[MGGAC] VMgO₂ in C2/m, No. 12, uniaxial strain ε = +1% along [100]: largest spin moment on one atom = 2.544 μB
[DFT-r2SCAN] FeInB₂O₆ in R3̄, No. 148 (remark: not the ground state): largest spin moment on one atom = 4.134 μB
[DFT-HSE06] Sr2FeO2F2 in I4/mmm, -3.6% uniaxial strain along [110]: largest spin moment on one atom = 3.551 μB, energy relative to the unstrained cell = 12.67 meV/atom, uniaxial stress, positive in tension = -7.556 GPa
[HISS] CdVAlO4 in Imma: largest spin moment on one atom = 1.677 μB
[DFT-r2SCAN] BaCo2F6 in P-31m: largest spin moment on one atom = 2.700 μB
[TPSSh] Mn2OSe in I-42d (remark: not the ground state): largest spin moment on one atom = 4.499 μB
[DFT (LDA)] CuK₄P₂S₈ in P1̄, No. 2: largest spin moment on one atom = 0.325 μB
[HISS] NiWO4 in P-1 (remark: not the ground state): largest spin moment on one atom = 1.782 μB [experimental value: NiWO4 (P2/c): ordered moment = 2.25 μB (for Ni, by neutron diffraction, on a single crystal)]
[HSE12s] spinel Ni₂GeO₄, under 4 GPa: largest spin moment on one atom = 1.788 μB [experimental value: Ni2GeO4 (cubic, Fd-3m) at ambient pressure: ordered moment = 2.2 μB (for Ni, 4.2 K)]
[DFT-r2SCAN] CoAuNa₂O₄ in Pm, No. 6: largest spin moment on one atom = 1.623 μB
[DFT-PBEsol] β-Co₂P₂O₇: largest spin moment on one atom = 2.566 μB
[PBEsol+SOC] ErCsS₂ in R3̄m, No. 166, under biaxial strain of +2.4% in the (0001) plane: largest spin moment on one atom = 2.591 μB, largest orbital moment on one atom, in size = 3.971 μB
[OFR2] VMg₂O₄ in C2/m, No. 12: largest spin moment on one atom = 0.973 μB
[optB86b-vdW+SOC] La2FeAlO6 in I4/m, +3% biaxial strain in the (001) plane, other dimensions held (remark: not the ground state): largest spin moment on one atom = 3.952 μB, largest orbital moment on one atom, in size = 0.022 μB
[optB88-vdW+U] VMgI₄ in R3̄m, No. 166, +3.6% axial strain along [112̄0] at fixed cross-section: largest spin moment on one atom = 2.739 μB
[HSE12s] InPrSe₂ in Amm2, No. 38: largest spin moment on one atom = 1.932 μB